compound; space group; system; theory; result; experimental value
Zr2GeSiO8; I-4; under uniaxial strain of -3% in the [100] direction; PET-OMAD-S (machine-learned potential); average volume per atom 10.0 Å³ per atom; -
La2ScAlO6; C2/m; ε_biax = +1.5% in the (100) plane; LDA; average volume per atom 11.8 Å³ per atom; -
WMoS2Se2; P-6m2; -; PBE+D3(BJ); computed min. direct gap 1.181 eV; WMoS2Se2 (alloy, P63/mmc): optical gap 1.74 eV (nanostructure, UV-Vis absorbance)
BaCuSnO4; I4mm; -; WC; computed energy band gap 0.00 eV; -
HfGe2TaO8; C222; -; PBE; near-Fermi-level density of states (DOS, window half-width ≈ 0.4 eV) 0.177 states/eV per atom; -
La7Ni3; P63mc; +1% biaxial strain in the (10-10) plane; MACE-MPA-0 (machine-learned potential); average volume per atom 28.9 Å³ per atom; unstrained La7Ni3 (P63mc): volume 28.83 Å³/atom (diffraction)
NbSi; Cmmm; -; PBE; average volume per atom 15.9 Å³ per atom; -
Nb4TaVC2N4; Cm; -1% uniaxial strain along [100]; r²SCAN+rVV10; near-Fermi-level density of states (DOS, window half-width ≈ 0.4 eV) 0.464 states/eV per atom; -
InSe; -; two-dimensional crystal, +0.5% in-plane biaxial strain; PBE; electron affinity 4.56 eV; -
In2GaAlN4; Fmm2; -; PET-OMat-S (machine-learned potential); relative energy E_rel (reference: I-4 ordering) 31.34 meV/atom; -
NaCuZnTe2; P-4m2; -; PBEsol; bulk modulus B 46 GPa; -
Mg2SnSiN4; I-4; -; PET-OMat-S+D3(BJ) (machine-learned potential); average volume per atom 12.2 Å³ per atom; -